Computed values

## AlCuLi4Se4 (space group P2_1/m, monoclinic)
r2SCAN+rVV10 results
magnetic moment: 0.00 μB/atom

## LuLiOF2 (space group Pnma, orthorhombic)
r2SCAN results
magnetic moment: 0.00 μB/atom

## V2TaSi (space group Cm, monoclinic)
r2SCAN results
magnetic moment: 0.00 μB/atom

## niobium(V) oxytriiodide (space group C2, monoclinic)
r2SCAN+rVV10 results
magnetic moment: 0.00 μB/atom

## FeTc3 (space group P6_3/mmc, hexagonal)
r2SCAN results
magnetic moment: 0.44 μB/atom

## trifluorophosphine sulfide (space group Pnma, orthorhombic)
r2SCAN+D4 results
magnetic moment: 0.00 μB/atom

## Pb2SeS (space group R-3m)
r2SCAN+rVV10 results
magnetic moment: 0.00 μB/atom

## iron(III) oxyhydroxide (space group Cc, monoclinic)
r2SCAN+U results
magnetic moment: 0.00 μB/atom

## SrICl (space group P-62m, hexagonal)
r2SCAN+rVV10 results
magnetic moment: 0.00 μB/atom

## Sb2(NH3)NHCl12 (space group P1)
r2SCAN+D3 results
magnetic moment: 0.00 μB/atom

## alpha2-trititanium aluminide
PBE results
magnetic moment: 0.00 μB/atom

## Lu2MgSe4 (space group I-4m2)
r2SCAN+rVV10 results
magnetic moment: 0.00 μB/atom

## chromium thiobromide (space group Pmmn, orthorhombic)
PBE results
magnetic moment: 1.00 μB/atom
expt.: saturation moment per atom = 0.9167 μB (orthorhombic layered van der Waals, single crystal, in a saturating field, magnetization)

## LiFeF4 (space group I-4)
r2SCAN+U results
remark: the magnetic order is undecided
magnetic moment: 0.00 μB/atom

## TiFeCl5 (space group C2/m, monoclinic)
r2SCAN+U+rVV10 results
magnetic moment: 0.00 μB/atom

## Gd(OH)S·H2O (space group Cm, monoclinic)
r2SCAN+rVV10 results
magnetic moment: 0.00 μB/atom